Computed values

[r2SCAN+rVV10] Cs2Ag2HgCl6 (R-3m): electric field gradient (EFG) V_zz at chlorine nuclei = 12.3 ×10²¹ V/m², EFG asymmetry parameter η at the Cl site = 0.33, Cl quadrupolar coupling constant C_Q (absolute value) = 24.3 MHz, highest ν_NQR(Cl) = 12.4 MHz
[r2SCAN+rVV10] C15H14CuIN6O2 (P-1): electric field gradient (EFG) V_zz at copper nuclei = -4.50 ×10²¹ V/m², EFG asymmetry parameter η at the Cu site = 0.91, Cu quadrupolar coupling constant C_Q (absolute value) = 23.9 MHz, highest ν_NQR(Cu) = 13.5 MHz, electric field gradient (EFG) V_zz at iodine nuclei = 24.6 ×10²¹ V/m², EFG asymmetry parameter η at the I site = 0.73
[r2SCAN] CaReO4Cl (C2/m): electric field gradient (EFG) V_zz at calcium nuclei = -0.90 ×10²¹ V/m², EFG asymmetry parameter η at the Ca site = 0.51, Ca quadrupolar coupling constant C_Q (absolute value) = 0.884 MHz, highest ν_NQR(Ca) = 0.184 MHz, electric field gradient (EFG) V_zz at rhenium nuclei = -0.49 ×10²¹ V/m², EFG asymmetry parameter η at the Re site = 0.25
[r2SCAN] Rb2NaLi2ReO6 (C2/m): electric field gradient (EFG) V_zz at rhenium nuclei = 7.36 ×10²¹ V/m², EFG asymmetry parameter η at the Re site = 0.81, Re quadrupolar coupling constant C_Q (absolute value) = 345 MHz, highest ν_NQR(Re) = 94.3 MHz
[r2SCAN] FeCuSb6 (C2/m): electric field gradient (EFG) V_zz at iron nuclei = -1.88 ×10²¹ V/m², EFG asymmetry parameter η at the Fe site = 0.64, electric field gradient (EFG) V_zz at copper nuclei = -0.73 ×10²¹ V/m², EFG asymmetry parameter η at the Cu site = 0.66, Cu quadrupolar coupling constant C_Q (absolute value) = 3.89 MHz, highest ν_NQR(Cu) = 2.08 MHz
[r2SCAN] LaYRu4 (R3m): electric field gradient (EFG) V_zz at lanthanum nuclei = -0.41 ×10²¹ V/m², EFG asymmetry parameter η at the La site = 0.00, La quadrupolar coupling constant C_Q (absolute value) = 2.07 MHz, highest ν_NQR(La) = 0.443 MHz, electric field gradient (EFG) V_zz at yttrium nuclei = 0.22 ×10²¹ V/m², EFG asymmetry parameter η at the Y site = 0.00
[r2SCAN+rVV10] Fr4CuSb2Cl12 (C2/m): electric field gradient (EFG) V_zz at copper nuclei = -6.66 ×10²¹ V/m², EFG asymmetry parameter η at the Cu site = 0.00, Cu quadrupolar coupling constant C_Q (absolute value) = 35.4 MHz, highest ν_NQR(Cu) = 17.7 MHz, electric field gradient (EFG) V_zz at antimony nuclei = -7.19 ×10²¹ V/m², EFG asymmetry parameter η at the Sb site = 0.38
[r2SCAN] Hf3Zn7Al2 (R-3m): electric field gradient (EFG) V_zz at aluminum nuclei = -0.35 ×10²¹ V/m², EFG asymmetry parameter η at the Al site = 0.00, Al quadrupolar coupling constant C_Q (absolute value) = 1.25 MHz, highest ν_NQR(Al) = 0.376 MHz
[r2SCAN] Sr2NiPt3Si4 (P-4m2): electric field gradient (EFG) V_zz at strontium nuclei = 2.41 ×10²¹ V/m², EFG asymmetry parameter η at the Sr site = 0.27, Sr quadrupolar coupling constant C_Q (absolute value) = 17.8 MHz, highest ν_NQR(Sr) = 2.95 MHz, electric field gradient (EFG) V_zz at nickel nuclei = 0.41 ×10²¹ V/m², EFG asymmetry parameter η at the Ni site = 0.00
[r2SCAN] Hf3TaMn3Fe5 (P3m1): electric field gradient (EFG) V_zz at tantalum nuclei = -0.78 ×10²¹ V/m², EFG asymmetry parameter η at the Ta site = 0.00, Ta quadrupolar coupling constant C_Q (absolute value) = 60.2 MHz, highest ν_NQR(Ta) = 12.9 MHz, electric field gradient (EFG) V_zz at manganese nuclei = -2.42 ×10²¹ V/m², EFG asymmetry parameter η at the Mn site = 0.01
[r2SCAN+rVV10] RbMnAs (P4/nmm): electric field gradient (EFG) V_zz at rubidium nuclei = 0.118 ×10²¹ V/m², EFG asymmetry parameter η at the Rb site = 0.00, Rb quadrupolar coupling constant C_Q (absolute value) = 0.380 MHz, highest ν_NQR(Rb) = 0.190 MHz, electric field gradient (EFG) V_zz at manganese nuclei = 2.41 ×10²¹ V/m², EFG asymmetry parameter η at the Mn site = 0.00
[r2SCAN+rVV10] RaAc2ZnS5 (I4/mcm): electric field gradient (EFG) V_zz at radium nuclei = -9.41 ×10²¹ V/m², EFG asymmetry parameter η at the Ra site = 0.00, electric field gradient (EFG) V_zz at zinc nuclei = -2.56 ×10²¹ V/m², EFG asymmetry parameter η at the Zn site = 0.00, Zn quadrupolar coupling constant C_Q (absolute value) = 7.56 MHz, highest ν_NQR(Zn) = 2.27 MHz
[r2SCAN] K2Na2Gd4Nb2O13 (C2/c): electric field gradient (EFG) V_zz at potassium nuclei = 1.34 ×10²¹ V/m², EFG asymmetry parameter η at the K site = 0.79, K quadrupolar coupling constant C_Q (absolute value) = 1.95 MHz, highest ν_NQR(K) = 1.07 MHz, electric field gradient (EFG) V_zz at sodium nuclei = 0.70 ×10²¹ V/m², EFG asymmetry parameter η at the Na site = 0.25
[r2SCAN+U] Nb9MoO25 (C2): electric field gradient (EFG) V_zz at molybdenum nuclei = 7.60 ×10²¹ V/m², EFG asymmetry parameter η at the Mo site = 0.00, Mo quadrupolar coupling constant C_Q (absolute value) = 4.04 MHz, highest ν_NQR(Mo) = 1.21 MHz
[r2SCAN] SrSnO3 (C2/m): electric field gradient (EFG) V_zz at strontium nuclei = 11.2 ×10²¹ V/m², EFG asymmetry parameter η at the Sr site = 0.58, Sr quadrupolar coupling constant C_Q (absolute value) = 82.9 MHz, highest ν_NQR(Sr) = 13.4 MHz, electric field gradient (EFG) V_zz at tin nuclei = -11.3 ×10²¹ V/m², EFG asymmetry parameter η at the Sn site = 0.34 [measured: SrSnO3 (Pnma): field gradient asymmetry 0.73 (for Sr, by nuclear magnetic resonance), quadrupole coupling 31.6 MHz (for Sr, for ⁸⁷Sr, by nuclear magnetic resonance)]
[r2SCAN] Ag2Sc2ZrS6 (P-31m): electric field gradient (EFG) V_zz at silver nuclei = -0.45 ×10²¹ V/m², EFG asymmetry parameter η at the Ag site = 0.00, electric field gradient (EFG) V_zz at scandium nuclei = -0.079 ×10²¹ V/m², EFG asymmetry parameter η at the Sc site = 0.00, Sc quadrupolar coupling constant C_Q (absolute value) = 0.420 MHz, highest ν_NQR(Sc) = 0.090 MHz